* LuScSi2O7 (space group C2, no. 5): PBE ΔEf -3.17 eV atom⁻¹
* AlB2 (aluminum diboride) (space group P6/mmm, no. 191), +2.25% biaxial strain in the (10-10) plane: WC wavenumber of the lowest-lying optical phonon at the Brillouin zone centre (negative if imaginary) 258.5 1/cm
* cubic cadmium(II) fluoride: LDA (remark: without LO-TO splitting) top zone-centre optical mode 322 1/cm [experiment: highest zone-centre phonon = 315 cm⁻¹ (300 K, Raman scattering)]
* AgCuAl4 (space group P4/mmm): LDA (remark: doubtful: it includes the strain energy of another functional's geometry) ΔEf 0.10 eV atom⁻¹
* CsCl-type CoTi: r2SCAN total magnetic moment per atom 0.45 Bohr magnetons per atom
* GeZrO4 (space group P-4m2, no. 115): PBE volume per atom 11.1 Å³/atom [experiment: GeZrO4 (I41/a): volume = 10.41 Å³/atom (diffraction)]
* CsAg2SbTe4 (space group I-42m, no. 121): PBEsol crystallographic density Dx 5.654 g/cm³, mean nearest-neighbour (NN) spacing 2.879 Å, lattice constant a 7.527 Å, cell length c 10.17 Å, average Cs-site bond length (4 nearest neighbors) 3.589 Å
* SrAl2TiO6 (space group I-42m): SevenNet-l3i5 (machine-learned potential) wavenumber of the lowest-lying optical phonon at the Brillouin zone centre (negative if imaginary) -266.1 1/cm